Simulation summary

Q: What does HSE06@PBE give for a thin film exposing the (11-20) face of CdZnTe2 (~9 Å slab cut parallel to {110} of the cubic parent structure, with Se occupying the outermost Te sites)?
A: The calculated smallest valence-to-conduction band gap at the same k-point is 2.194 eV.

Task: estimate the PBE result for In2Ga2As3Sb [R3m].
Answer: cell length a 4.308 Å and c lattice constant 42.25 Å

Task: estimate the PBE0@PBE result for NbS2Cl2 [C2/m].
Answer: calculated smallest valence-to-conduction band gap at the same k-point 2.963 eV

Task: estimate the r2SCAN result for the V(Cd)^{0} defect in spinel cadmium indate (28 atoms/cell).
Answer: calculated widest gap in the density of states around EF 0.974 eV and calculated electronic gap between occupied and empty levels 0.325 eV

Q: What does PBEsol give for the (111) surface of Rh [Fm-3m] (8.7 Å film)?
A: The work function is 5.31 eV.
In the lab, it shows a work function of 5.46 eV (single crystal, (111) face, recommended value from a review of measurements).

Q: What does PBEsol give for the Ga2Al3As4Sb (11-20) surface [R3m] (d_slab = 4.1 Å)?
A: The surface energy γ is 0.58 J m⁻².

Task: estimate the vdW-DF-cx result for a sheet of HfZrS4 [P2/m] (3 layers).
Answer: direction-averaged hole mass mh (harmonic mean) 0.253 m_0

Q: What does PBEsol give for MgZn2 [Cmcm] (remark: doubtful: the cell and its end members may not have kept one structure)?
A: The alloy formation energy referenced to the P63/mmc phases of zinc and magnesium is -54.34 meV/atom.

Q: What does PBE+D3 give for the (11-20) surface of In2Ga2P3As [R3m] (4.1 Å film)?
A: The electron affinity (EA) is 3.69 eV.

Task: estimate the LDA result for V2S2SeTe [P3m1].
Answer: DOS within ~0.4 eV of EF 0.684 states/eV per atom, near-EF spin polarization -18.62 % and highest spin magnetic moment among all atomic sites 0.831 Bohr magnetons

Task: estimate the PBE result for the Y2HfO5 (001) surface [Cmcm] (d_slab = 16.3 Å).
Answer: calculated smallest valence-to-conduction band gap at the same k-point 3.230 eV

Task: estimate the PBEsol result for potassium phosphide [P6_3/mmc] (remark: doubtful: it includes the strain energy of another functional's geometry).
Answer: ΔEf -0.22 eV per atom

Task: estimate the PBEsol result for the Ta(Nb) defect in NbMo2 [Fmmm] (12.5% Ta substitution).
Answer: DOS within ~0.4 eV of EF 0.579 states/eV per atom

Q: What does AM05 give for Si8GeCSn6 [Cm]?
A: The cell volume per atom is 24.0 Å3/atom.

Task: estimate the PBE+D3(BJ) result for In3GaSe3S [P3m1].
Answer: cell length a 3.922 Å and c lattice constant 16.55 Å

Task: estimate the PBE result for the C(N) defect (site 2 of 2) in beta-silicon nitride (6.25% C substitution).
Answer: cell length a 7.681 Å, c lattice constant 2.945 Å, mean dopant–neighbour distance over the 3 closest atoms 1.812 Å and atomic volume change ΔΩ/Ω0 1.300 %

Task: estimate the LDA result for the (100) surface of C54 TiGe2 [Fddd] (7.4 Å film).
Answer: calculated E_gap 0.00 eV
Measurements on bulk TiGe2 (Fddd) find a band gap of 0 eV (metallic, no gap).

Q: What does PBE give for SnGeSi2O8 [P-1]?
A: The direction-averaged hole mass mh (harmonic mean) is 1.485 m_0 and the mixing energy relative to GeSiO4 and SnSiO4 in the P21/c structure is 18.19 meV/atom.

Q: What does PBE+D3(BJ) give for a sheet of SbBr3 [C2/m] (2 layers)?
A: The calculated E_gap is 2.36 eV.

Task: estimate the optB86b-vdW result for the niobium (110) surface (d_slab = 9.2 Å).
Answer: work function 4.70 eV
Experiment gives it a work function of 4.33 eV ((110) face, photoelectric).

Q: What does PBE+D3(BJ) give for the GaAlN2 (010) surface [Pmc2_1] (d_slab = 5.4 Å)?
A: The electron affinity (EA) is 3.44 eV.

Q: What does PBE give for a sheet of Al5Ga3Te4Se4 (remark: doubtful)?
A: The IP is 5.08 eV.

Task: estimate the PBE result for the Zr(Ti) defect in FeB-type titanium monosilicide [Pnma] (1-in-16 replacement).
Answer: substitutional energy -0.08 eV

Q: What does PBEsol give for Sc2InN3 [P2_1/m]?
A: The avg. distance from Sc to its 6 NNs is 2.240 Å.

Q: What does PBE+D3(BJ) give for the Li(i)^{0} defect in tungsten disulfide [P6_3/mmc] (24-atom supercell, W-rich conditions)?
A: The defect formation enthalpy ΔHf is -0.39 eV.

Task: estimate the MACE-MPA-0 (machine-learned potential) result for the V(Zr)^{0} defect in ZrTiNbN3 [Imm2] (relative to the pure elements, supercell of 30 atoms).
Answer: defect formation enthalpy ΔHf 2.68 eV

Task: estimate the LDA result for the S(C) defect (next to 2 Cr, 3 Ti and 1 V) in Ti4VCrC4 [P-1] (1-in-12 replacement).
Answer: DOS within ~0.4 eV of EF 0.609 states/eV per atom

Task: estimate the SevenNet-l3i5 (machine-learned potential) result for NaTaSO2 [P4/mmm] (remark: doubtful: the cell and its end members may not have kept one structure).
Answer: mixing energy relative to NaTaO3 and NaTaS3 in the Pm-3m structure 41.74 meV/atom

Q: What does PBE0@PBE give for the GeSiN2O (100) surface [P2_1] (d_slab = 4.8 Å)?
A: The electron affinity (EA) is 3.41 eV.

Task: estimate the r2SCAN result for CaHgAs [P-62m].
Answer: DOS within ~0.4 eV of EF 0.338 states/eV per atom

Q: What does PBEsol give for PbSbAsO6 [P312]?
A: The static dielectric constant is 17.4.

Task: estimate the PBE result for the B(Ge) defect (site 1 of 2) in Ge2STe [Cm] (1-in-18 replacement) (remark: doubtful: it includes the strain energy of another functional's geometry).
Answer: substitutional energy 1.75 eV